Nb2CoIrPt8 (P-4m2) was studied in PBEsol+DMFT, where its long-time d-shell moment in the paramagnet (maximum over sites) equals 1.887 μ_B and its largest equal-time local magnetic moment of any d shell equals 1.975 μ_B.
TiPdNiGa (F-43m) was studied in PBEsol, where its E_f equals -0.59 eV/atom.
Within HSE06+D3, C16H11N3 (P-1) (at 3 GPa) is found to have an average volume per atom of 8.4 A^3/atom. In the lab, C16H11N3 (P-1) at ambient pressure shows a volume of 9.89 Å³/atom (293 K, diffraction).
Within DD-RSH-CAM, β-PbO (Pbcm) (+2% uniaxial strain along [010], other dimensions held) is found to have a calculated bandgap of 3.32 eV. In experiments on unstrained PbO (β-PbO massicot, orthorhombic, Pbcm), the band gap is 2.7 eV.
Cr (Im-3m) was studied in MS2, where its calculated bandgap equals 0.00 eV. As measured, it has a band gap of 0 eV (a metal, no gap).
Mo3Pd5 (Pmm2) was studied in AM05, where its N(E) within ~0.2 eV of E_F equals 0.818 states/eV per atom.
Within vdW-DF-C09, MgHgSn2O6 (R3) (remark: doubtful: it includes the strain energy of another functional's geometry) is found to have an E_f of -1.75 eV/atom.
Within PBEsol, Cu2Co2TeO6 (C2/m) is found to have a N(E) within ~0.4 eV of E_F of 0.586 states/eV per atom, a spin polarization P close to the Fermi level of -56.80 % and a maximum local spin moment of 2.528 μ_B.